Simulation summary

## SrZn2F6 [P-31m]
BEEF-vdW results
atomic volume: 15.1 A^3/atom

## Au2Ag3 [Immm]
r²SCAN results
atomic volume: 17.4 A^3/atom

## matlockite-type BaFCl [P4/nmm]
SevenNet-l3i5 (machine-learned potential) results
atomic volume: 24.3 A^3/atom
lab value: volume 23.56 Å³/atom (diffraction)

## Pt2AuAg3 [P-3m1]
r2SCAN+D3(BJ) results
atomic volume: 16.1 A^3/atom

## Sc3Cu [Pnma]
r2SCAN+D3(BJ)-ATM results
atomic volume: 20.5 A^3/atom

## Ni2GeSi [P2_1/m]
SevenNet-l3i5 (machine-learned potential) results
atomic volume: 12.9 A^3/atom

## Y3Au5 [P-62m]
r²SCAN results
atomic volume: 22.1 A^3/atom

## Hf4Zr4Ir4Co3Ni [P-43m]
GGA-PBEsol results
remark: not the ground state
atomic volume: 16.5 A^3/atom

## alpha-UO3 [P-3m1]
HSE results
atomic volume: 12.5 A^3/atom
lab value: UO3 (Pm-3m): volume 17.82 Å³/atom (diffraction)

## InAsP2Se6 [P2_1]
GGA-PBEsol results
atomic volume: 25.0 A^3/atom

## Ag2HgGeTe2S2 [C2]
GGA-PBEsol results
atomic volume: 26.6 A^3/atom

## Pd4AsN7 [R3]
PET-MAD-S 1.6 (machine-learned potential) results
atomic volume: 12.1 A^3/atom

## Sn2SiGe4C [Pm]
GGA-PBEsol results
atomic volume: 21.9 A^3/atom

## Pb3S2Se [P2_1/m]
r²SCAN results
atomic volume: 27.6 A^3/atom

## CoTeO3 [Pnma]
GGA-PBEsol results
remark: not the ground state
atomic volume: 11.5 A^3/atom

## CdZnS2 [Cm]
PET-MAD-S 1.6 (machine-learned potential) results
atomic volume: 22.3 A^3/atom